According to DFT-r2SCAN, rhombohedral HgZn3STe3 in R3m, #160 has a formation energy from the elements of -0.5 eV/atom.
According to WC, Hf2NbAg in P4/mmm has a DOS within ~0.2 eV of E_F of 0.999 states/eV per atom and an average electron speed at the Fermi level of 3.712 10⁵ m/s.
According to DFT (LDA), Lu2TaNbO8 in I-4 has a m_e* of 2.75 m_0.
Experimentally, AgGaS2 (I-42d) has a formation enthalpy of -302.8 kJ/mol (298 K, EMF). At the DFT-HSE06 level, chalcopyrite AgGaS2 in I-42d (remark: doubtful: it includes the strain energy of another functional's geometry) shows a formation energy from the elements of -0.6 eV/atom.
According to DFT-PBEsol, Pb2Ge2STe3 in R3m (+3.6% biaxial strain in the (0001) plane, other dimensions held) has an E_strain of 22.61 meV/atom and an average in-plane stress (tensile positive) of 3.337 GPa.
At the GW (G0W0@HSE06) level, CaGeO3 perovskite in Pnma, #62 (under biaxial strain of -2.25% in the (100) plane) shows a calculated band gap E_g of 5.4 eV.
In the lab, BeTe (F-43m) shows a highest zone-centre phonon of 461 cm⁻¹ (film, Raman scattering). At the DFT-PBEsol level, tetragonal BeTe in P42/mnm, #136 (remark: without LO-TO splitting) shows a maximum zone-center phonon frequency (no LO-TO splitting) of 512 cm⁻¹.
According to DFT-r2SCAN, orthorhombic B3AlSb3As in Amm2, #38 (under 1.5 GPa pressure) has a calculated band gap E_g of 0.7 eV.
According to DFT-HSE06, monoclinic MgCdSe2 in Cm, #8 (under 1 GPa pressure) has a V/N of 27 Å3/atom.
According to DFT-HSE06, orthorhombic NiAl2 in Immm, #71 has a calculated band gap E_g of 0.0 eV.
At the PET-OMat-S (machine-learned potential) level, cubic Pt6In2N in Fm-3m, #225 shows a wavenumber of the lowest-lying optical phonon at the Brillouin zone centre (negative if imaginary) of 18.73 cm⁻¹.
According to r2SCAN+D4, Cs2ZnI3Cl in Immm has a formation energy from the elements of -1.6 eV/atom.
Experiment gives Mo2B (I4/mcm) a Debye temperature of 478 K (calorimetric, low-temperature specific heat). According to DFT-PBEsol, trigonal Mo2B in P-31m, #162 has a Debye temperature derived from elastic moduli of 559.6 K.
At the DFT-HSE06 level, orthorhombic RuAl2 in Fddd, #70 (+1.5% [010] uniaxial strain, lateral dimensions fixed) shows a mean NN distance of 2.562 angstrom, a d_min(Al–first shell) of 2.562 angstrom and a longest Al–X distance (X = first-shell neighbor) of 2.772 angstrom.
According to DFT-PBEsol, PdNiP in P-62m has a formation energy from the elements of -0.5 eV/atom.
At the WC level, tetragonal KRbNa2S2 in P4mm, #99 shows an incompressibility of 25 GPa.
According to DFT-r2SCAN, rhombohedral Lu2RuNi3 in R-3m, #166 has a V/N of 15 Å3/atom.
At the DFT-r2SCAN level, trigonal LaHfNbO6 in P-31c, #163 shows a calculated band gap E_g of 4.3 eV.
According to MACE-MPA-0 (machine-learned potential), orthorhombic CsCuS in Cmcm, #63 has an incompressibility of 15 GPa.
At the PET-OMat-S (machine-learned potential) level, gamma''-NbNi3 in I4/mmm (+0.5% uniaxial strain along [110]) (remark: without LO-TO splitting) shows a maximum zone-center phonon frequency (no LO-TO splitting) of 238 cm⁻¹.
According to rVV10, SnCdSe2 in Pmmn (on the lattice of SnZnSe2) has a DOS within ~0.2 eV of E_F of 0.047 states/eV per atom.
As measured, unstrained Ba2SnO4 (I4/mmm) has a volume of 16.17 Å³/atom (diffraction). According to DFT-r2SCAN, K2NiF4-type Ba2SnO4 (+1% strain applied along the [001] axis) has a V/N of 17 Å3/atom.
At the r2SCAN+D4 level, monoclinic Al4SbAs3 in P21, #4 shows a V/N of 22 Å3/atom.
According to DFT-r2SCAN, ZrIrPtAu in Pmmm has a DOS within ~0.2 eV of E_F of 0.118 states/eV per atom.
At the DFT-PBEsol level, cubic LaYRuPd in F-43m, #216 shows a Debye temperature derived from elastic moduli of 200.2 K.
At the r2SCAN+rVV10 level, hexagonal HfNiGe in P63mc, #186 shows a DOS within ~0.2 eV of E_F of 0.228 states/eV per atom.
At the DFT-HSE06 level, V2MoO8 in Cmm2 (-1% biaxial strain in the (001) plane) shows a calculated lowest direct bandgap of 2.745 eV.
According to SevenNet-l3i5 (machine-learned potential), monoclinic Li2SiSe2S in Cc, #9 has a formation energy from the elements of -0.9 eV/atom.
At the DFT (LDA) level, cubic LiBeP in F-43m, #216 shows a wavenumber of the lowest-lying optical phonon at the Brillouin zone centre (negative if imaginary) of 455.6 cm⁻¹.
At the PET-OMat-S (machine-learned potential) level, tetragonal SrRu2GeAs in I4mm, #107 shows a Hill-averaged shear modulus G_H of 54.76 GPa, an E_Hill of 132.4 GPa, a single-crystal elastic constant C11 of 184.0 GPa, a single-crystal elastic constant C12 of 54.84 GPa, a single-crystal elastic constant C13 of 38.35 GPa and a single-crystal elastic constant C33 of 92.92 GPa.
According to DFT-r2SCAN, triclinic Bi4Al3GaO12 in P-1, #2 has a V/N of 11 Å3/atom.
At the DFT-HSE06 level, orthorhombic GaIn4As3N2 in Imm2, #44 shows a calculated band gap E_g of 0.0 eV.